- Au$_{10}$SnBi (C2): MACE-MPA-0 (machine-learned potential) lowest q = 0 optical phonon frequency ν$_{opt}$ (minus sign if imaginary) 14.61 cm⁻¹
- HfNb$_{2}$N$_{3}$ (P2/m): DFT-PBE average volume per atom 11.1 A^3/atom
- ordered KTa$_{0.5}$Nb$_{0.5}$S$_{3}$ (P4/mmm): DFT (LDA) average volume per atom 21.8 A^3/atom
- VTaCSi (R3m), under uniaxial strain of -1% in the [0001] direction: DFT (LDA) average volume per atom 12.4 A^3/atom
- MgCu$_{2}$ Laves phase: DFT-PBE N(E) within ~0.2 eV of E$_{F}$ 0.414 states/eV per atom
- AlB$_{3}$As$_{4}$ (P-43m), -4.5% (001) biaxial strain, out-of-plane dimension fixed: DFT-PBEsol reciprocal of the direction-averaged inverse hole effective mass 0.263 mₑ, ΔE vs. the undeformed cell 61.66 meV per atom, mean in-plane stress (negative in compression) -14.89 GPa
- ilmenite magnesium metatitanate: SevenNet-0 (machine-learned potential) stiffness matrix element C44 68.27 GPa, Hill-averaged Poisson ratio 0.296, polycrystalline P-wave velocity 8.271 km s⁻¹, speed of sound (shear waves, polycrystal) 4.452 km s⁻¹, Debye temperature from elastic constants 674.7 K; vs measured: longitudinal speed of sound 8.38 km/s (ilmenite structure, polycrystal), transverse speed of sound 4.49 km/s (ilmenite structure, polycrystal), Debye temperature 687 K (from elastic constants, from the density and sound velocities measured by Liebermann)
- tetradymite-type Sb$_{2}$SeTe$_{2}$: SevenNet-0 (machine-learned potential) (remark: doubtful: it includes the strain energy of another functional's geometry) formation energy per atom -0.20 eV/atom
- Ti$_{2}$Ru$_{3}$RhAl$_{2}$ (P4/mmm), +2% (001) biaxial strain: SCAN N(E) within ~0.2 eV of E$_{F}$ 0.339 states/eV per atom
- M'-type dysprosium tantalate: CHGNet 0.3.0 (machine-learned potential) (remark: not the ground state) average volume per atom 12.6 A^3/atom; vs measured: volume 12.36 Å³/atom (diffraction)
- rutile vanadium dioxide, under uniaxial strain of +2.4% in the [001] direction: DFT-r2SCAN N(E) within ~0.2 eV of E$_{F}$ 0.466 states/eV per atom, degree of spin polarisation around E$_{F}$ 100 %, largest atomic spin magnetic moment 1.116 μ_B
- ordered RbCsSe$_{1.5}$S$_{1.5}$ (Cm): DFT-PBE average volume per atom 36.3 A^3/atom
- PdPtSn2 (Pmn21): DFT (LDA) N(E) within ~0.2 eV of E$_{F}$ 0.251 states/eV per atom
- AgHgAsS$_{3}$ (Cc): DFT (LDA) calculated electronic band gap 1.15 eV; vs measured: band gap 1.9 eV (powder)
- HgCuSTe (P3m1): DFT (LDA) lowest q = 0 optical phonon frequency ν$_{opt}$ (minus sign if imaginary) 35.88 cm⁻¹
- Ge$_{5}$C$_{7}$ (P3m1): PET-OMAD-S (machine-learned potential) lowest q = 0 optical phonon frequency ν$_{opt}$ (minus sign if imaginary) 34.17 cm⁻¹
- TiSi$_{3}$O$_{8}$ (Cmmm): DFT (LDA) (remark: doubtful) electron effective mass m* 1.77 mₑ
- ordered In$_{0.5}$Ga$_{0.5}$S$_{0.5}$Se$_{0.5}$ (R3m): RPBE calculated electronic band gap 1.00 eV
- V$_{2}$TaMoO$_{8}$ (Cmmm), under uniaxial strain of -1.5% in the [100] direction: DFT-PBE a-axis lattice constant 6.507 Å, unit cell dimension b 6.700 Å, c-axis length 6.002 Å, volumetric mass density 6.432 g/cm3, average nearest-neighbor distance 1.975 Å, smallest first-neighbour distance of molybdenum 1.950 Å
- alpha-gallium(III) oxide (R-3c), -1.2% (0001) biaxial strain: DFT-r2SCAN perpendicular strain ε$_{⊥}$ along the (0001) normal 0.870 %
- SnGe2SiO8 (Immm): SevenNet-0 (machine-learned potential) formation energy per atom -1.84 eV/atom
- Zr$_{2}$PbSi (Pmn2$_{1}$): DFT-PBEsol (remark: doubtful: it includes the strain energy of another functional's geometry) formation energy per atom -0.48 eV/atom
- Al$_{3}$V$_{2}$As$_{3}$ (R32): PET-OMat-S (machine-learned potential) stiffness matrix element C44 50.71 GPa, Hill-averaged Poisson ratio 0.338, polycrystalline P-wave velocity 4.954 km s⁻¹, speed of sound (shear waves, polycrystal) 2.450 km s⁻¹, Debye temperature from elastic constants 325.7 K
- ordered Hf$_{0.5}$Zr$_{0.5}$O$_{2}$ (Pc), -1.5% (001) biaxial strain: PET-MAD-S 1.6 (machine-learned potential) ΔE vs. the undeformed cell 7.480 meV per atom, mean in-plane stress (negative in compression) -7.318 GPa
- Ba$_{2}$ScTaO$_{6}$ (P4/mmm): HSE03 calculated lowest direct bandgap 2.264 eV; vs measured: Ba2ScTaO6 (Fm-3m): band gap 4.66 eV (powder, diffuse reflectance)
- galena (PbS) (Fm-3m): GW (G0W0@PBE) calculated electronic band gap 0.61 eV; vs measured: band gap 0.4 eV (bulk)
- In$_{4}$Ga$_{3}$As$_{7}$ (R3m), -3% (0001) biaxial strain: DFT-PBEsol perpendicular strain ε$_{⊥}$ along the (0001) normal 1.731 %
- PbZnSSe (P3m1): PBE+U electron effective mass m* 0.38 mₑ
- HfMoPb$_{2}$S$_{4}$ (P-6m2), under uniaxial strain of +1.5% in the [1-100] direction: optB88-vdW N(E) within ~0.2 eV of E$_{F}$ 0.624 states/eV per atom, ΔE vs. the undeformed cell 1.766 meV per atom, uniaxial stress (tension positive) 1.524 GPa
- MgZnO2 (P3m1), -4.5% biaxial strain in the (0001) plane: DFT-PBE average volume per atom 11.8 A^3/atom
- CuZr (Pm-3m), -3% biaxial strain in the (111) plane: DFT-PBE ⟨v$_{F}$⟩ 3.115 10⁵ m/s, degree of spin polarisation around E$_{F}$ -10.16 %, largest atomic spin magnetic moment 0.168 μ_B, ΔE vs. the undeformed cell 19.01 meV per atom, mean in-plane stress (negative in compression) -5.389 GPa
- ScLaO$_{3}$ (R3c): vdW-DF-C09 (remark: doubtful) electron effective mass m* 1.07 mₑ